Task: estimate the PBEsol result for Co4Ge2Hf2Si2Zr in Immm.
Answer: volume 13.9 Å³ per atom

Task: estimate the r2SCAN result for Co4Ge in C2/c (no spin).
Answer: volume 10.8 Å³ per atom

Q: What does r2SCAN give for Hg3SeTe2 in C2?
A: The volume is 31.3 Å³ per atom.

Task: estimate the HSEsol result for BLiMgN2 in I-4m2.
Answer: volume 12.4 Å³ per atom

Task: estimate the rVV10 result for C2H6IN in Pbca.
Answer: volume 11.8 Å³ per atom

Q: What does HSE06 give for HfTa6P4 in P-6m2?
A: The volume is 16.0 Å³ per atom.

Q: What does r2SCAN give for CrNb15 in Cmmm?
A: The volume is 17.6 Å³ per atom.

Task: estimate the AM05 result for O4Rb3Re in Imm2 (+1.2% uniaxial strain along [001]).
Answer: volume 23.0 Å³ per atom

Q: What does PBEsol give for IrMn4Ta5 in P4/mmm (-1.2% uniaxial strain along [110])?
A: The volume is 14.2 Å³ per atom.

Task: estimate the r2SCAN result for ordered Hg0.5Zn0.5Se in P-4m2 (Pm order with 67% unlike pairs).
Answer: volume 26.0 Å³ per atom

Q: What does HSE06 give for AuCr2Ni in P4/mmm (+1.2% uniaxial strain along [110]) (remark: doubtful)?
A: The volume is 15.4 Å³ per atom.

Task: estimate the r2SCAN+D3(BJ) result for C22H10Cl4N2 in P-1 (at 2 GPa).
Answer: volume 10.8 Å³ per atom
As measured, C22H10Cl4N2 (P-1) at ambient pressure has a volume of 12.57 Å³/atom (174 K, diffraction).

Task: estimate the PBEsol result for CdP2 in Pna21 (at 1 GPa).
Answer: volume 22.4 Å³ per atom
Experiment gives CdP2 (Pna21) at ambient pressure a volume of 23.07 Å³/atom (diffraction).

Q: What does r2SCAN give for Al2Ba2O5 in P4/mmm (at 5 GPa)?
A: The volume is 12.9 Å³ per atom.

Q: What does rVV10 give for Mg3CdHf4Au6 in Pm?
A: The volume is 21.0 Å³ per atom.

Task: estimate the PET-OMAD-S+D3(BJ) (machine-learned potential) result for C12H14N4O6Zn in P-1 (at 1 GPa).
Answer: volume 8.6 Å³ per atom
In the lab, C12H14N4O6Zn (P-1) at ambient pressure shows a volume of 9.92 Å³/atom (293 K, diffraction).